Computed values

## GaPb4 (space group No. 139)
rSCAN results
remark: doubtful: the k-mesh, or the interpolation on it, may be too coarse
D(E) averaged from about 0.2 eV below to about 0.2 eV above E_F: 0.446 states/eV per atom

## CoFeB2 (space group No. 38), under uniaxial strain of -1% in the [100] direction
DFT (LDA) results
magnetic moment per atom: 0.2 Bohr magnetons per atom

## Pb2ZnPdO6 (space group No. 146)
SevenNet-0 (machine-learned potential) results
V/N: 13 Å3/atom

## PbTiCSn (space group P3m1)
DFT (r2SCAN) results
remark: doubtful: it includes the strain energy of another functional's geometry
enthalpy of formation: 0.4 eV/atom

## CoCu (space group R-3m)
rSCAN results
computed VBM–CBM gap: 0.0 eV

## AgMg2Li (space group No. 225)
DFT (PBE) results
D(E) averaged from about 0.2 eV below to about 0.2 eV above E_F: 0.343 states/eV per atom
average v_F: 10.37 10⁵ m/s

## lithium hydroxide (space group No. 129), under uniaxial strain of -0.8% in the [110] direction
r²SCAN+D3(BJ) results
V/N: 8 Å3/atom
lab value: unstrained LiOH (P4/nmm): volume 9.08 Å³/atom (diffraction)

## Ti2SiGe (space group No. 51), (100)-plane biaxial strain: +4.5%
DFT (PBEsol) results
V/N: 18 Å3/atom

## Ti2CdMgO6 (space group No. 146), under uniaxial strain of +2.4% in the [1-100] direction
DFT (PBE) results
V/N: 11 Å3/atom

## Sr3HfTiO7 (space group I4mm), -1.2% biaxial strain in the (001) plane
DFT (PBEsol) results
computed minimum direct band gap: 2.157 eV

## ZrV4N5 (space group Immm)
DFT (PBEsol) results
D(E) averaged from about 0.2 eV below to about 0.2 eV above E_F: 0.706 states/eV per atom

## GaSc2Y2N5 (space group No. 160), (0001)-plane biaxial strain: -1%
DFT (PBEsol) results
hole eff. mass (directional harmonic avg.): 0.603 mₑ
energy difference ΔE with respect to the unstrained lattice: 3.409 meV/atom
mean in-plane stress (negative in compression): -4.417 GPa